When the neutral silicon vacancy (site 3 of 3) in GaIr3Y2Si4 in P-4m2, no. 115 (30-site supercell, all Δμ = 0 relative to the elemental phases) is calculated with HSE06 hybrid DFT (remark: doubtful: it includes the strain energy of another functional's geometry), the formation energy is 1.40 eV.
As measured, MgGeO3 (R-3) has a volume of 9.67 Å³/atom (diffraction). When ilmenite-type MgGeO3 in R-3 is calculated with DFT (PBEsol), the volume is 9.8 Å³ per atom.
We ran DFT (PBEsol) on titanium substituting for lanthanum in FeLa2LiO6 in R-3, no. 148 (1 out of 8) (remark: not the ground state) and found that its substitution energy is 1.95 eV.
When In2AuBaSi in I4mm, no. 107 is calculated with HSE06 hybrid DFT, the density of states within about 0.4 eV of the Fermi level is 0.294 states/eV per atom.